DFT results

Q: What does PBE+D3(BJ) give for Hg2AsBr in R-3m?
A: The volume is 25.4 Å³/atom.

Q: What does GGA-PBEsol give for chalcopyrite copper indium diselenide in I-42d?
A: The volume is 24.1 Å³/atom.
Experimentally, it has a volume of 24.30 Å³/atom (293 K, diffraction).

Q: What does PBE+U give for GeCrO3 in P-1?
A: The magnetic moment is 0.00 μB/atom.

Q: What does GGA-PBEsol give for TiZr3O8 in Pmm2 (remark: doubtful: it includes the strain energy of another functional's geometry)?
A: The formation energy is -3.37 eV/atom.